DFT results

PET-OMat-S (machine-learned potential) predicts that ZrPtRuZn (F-43m) has a softest optical mode frequency at q = 0 (negative if unstable) of 147.8 cm^-1.
BEEF-vdW predicts that monoclinic S (C2/m, #12) has a computed bandgap of 1.37 eV. In experiments on S (native sulfur, Fddd), the band gap is 2.6 eV (approximate).
PBEsol+D3 gives tetragonal K2NaO4Sb (I-4, #82) a computed bandgap of 2.81 eV.
HISS gives tetragonal Mo5TaZr2 (I4/mmm, #139) a softest optical mode frequency at q = 0 (negative if unstable) of 70.34 cm^-1.
r2SCAN+D3(BJ)+SOC gives cubic double perovskite AlNbO6Sr2 (uniaxial [111] strain of +3%) an atomic volume of 11.9 Å^3/atom.
r2SCAN+SOC gives tetragonal AlInMgTe4 (I-4, #82) a computed smallest direct gap of 1.798 eV.
DFT (PBEsol) predicts that tetragonal Ga4GeSiTe2 (I-4, #82) has an atomic volume of 25.9 Å^3/atom.
r2SCAN meta-GGA gives hexagonal Li3Nb4 (P6/mmm, #191) a calculated density of 5.629 g/cc, a mean nearest-neighbour (NN) spacing of 2.541 angstrom, an a-axis length of 4.936 angstrom, a unit-cell edge length c of 5.487 angstrom and an average distance from the Li site to its 4 nearest neighbors of 2.468 angstrom.
DFT (PBEsol) gives Ca2H3Cl (P-3m1) (remark: doubtful: it relaxed to a cell whose proportions differ from the given one's by over 8%) a Γ-point frequency of the computational cell's topmost phonon branch of 1135 cm^-1.
optB88-vdW gives orthorhombic Ge4SiSn3 (Amm2, #38) an E_f of 0.09 eV atom⁻¹.
DD-RSH-CAM predicts that monoclinic InN2Sc (C2/m, #12) has a computed bandgap of 2.79 eV.
DFT (PBEsol) gives LaYCN2O2 (P3m1) (at 20 GPa) (remark: without LO-TO splitting) a highest phonon wavenumber at q = 0 (without LO–TO splitting) of 2212 cm^-1.
SevenNet-l3i5 (machine-learned potential) predicts that hexagonal AuBiCa (P63mc, #186) has an atomic volume of 27.1 Å^3/atom. In the lab, AuBiCa (F-43m) shows a volume of 26.80 Å³/atom (diffraction).
r2SCAN meta-GGA gives cubic HfIrRuTl (F-43m, #216) an atomic volume of 17.0 Å^3/atom.
DFT-LDA gives TaPd3 (Pmmn) a N(E) within ~0.2 eV of EF of 0.540 states/eV per atom.
DFT (PBEsol) gives orthorhombic MoN4Zn3 (Pmn21, #31) (biaxial ε∥ = -2%, (001) plane) a softest optical mode frequency at q = 0 (negative if unstable) of 103.5 cm^-1, an average electronic part of the relative permittivity of 7.876 and a n_avg (long-wavelength limit, mean over directions) of 2.806.
r2SCAN meta-GGA predicts that PbAg2Se2 (P-3m1) has an E_f of -0.33 eV atom⁻¹.
r2SCAN meta-GGA predicts that tetragonal Li3PSe4 (I-42m, #121) has an atomic volume of 23.0 Å^3/atom.
BEEF-vdW predicts that HfZr2Pt3Zn3 (Amm2) has a computed bandgap of 0.00 eV.
PBE0 predicts that K2NiF4-type Ca2O4Si (+2% biaxial (100) strain at constant perpendicular cell length) has a softest optical mode frequency at q = 0 (negative if unstable) of 181.0 cm^-1.
r2SCAN+rVV10 gives orthorhombic CuGaNi (Amm2, #38) a computed bandgap of 0.00 eV.
DFT (PBEsol) predicts that tetragonal Al2ScTiZn4 (P4/mmm, #123) (remark: without LO-TO splitting) has a highest phonon wavenumber at q = 0 (without LO–TO splitting) of 291 cm^-1.
rVV10 gives trigonal HfSeTe (P3m1, #156) (+3% biaxial (0001) strain at constant perpendicular cell length) (remark: without LO-TO splitting) a highest phonon wavenumber at q = 0 (without LO–TO splitting) of 178 cm^-1.
HSE06 hybrid DFT predicts that monoclinic Cd2Pb4S3Se3 (C2/m, #12) has a shortest Pb–neighbor distance in the first coordination shell of 2.902 angstrom and a longest Pb bond length in the first coordination shell of 3.118 angstrom.